## ordered Zr3Hg0.5Zn0.5 in Pm-3
PET-OMat-S (machine-learned potential) results
volume: 21 Å³/atom

## Sc3HfAg4 in I4/mmm, I4/mmm configuration, 42% heteroatomic pairs
DFT (r2SCAN) results
density of states within about 0.4 eV of the Fermi level: 0.959 states/eV per atom
energy relative to the P4/mmm order: 1.807 meV/atom

## AlAu3O6 in P-1
DFT-PBEsol results
remark: doubtful: it relaxed to a cell whose proportions differ from the given one's by over 8%
lowest optical phonon at the zone centre (negative if imaginary): 103.2 cm⁻¹
mean electronic relative permittivity: 7.539
long-wavelength refractive index (mean over directions): 2.746

## r-BN in R3m, at 6 GPa
optB88-vdW results
computed band gap: 3.9 eV
measured: BN (3-layer polytype, R3m) at ambient pressure: optical gap 5.95 eV (8 K, micro-photoluminescence)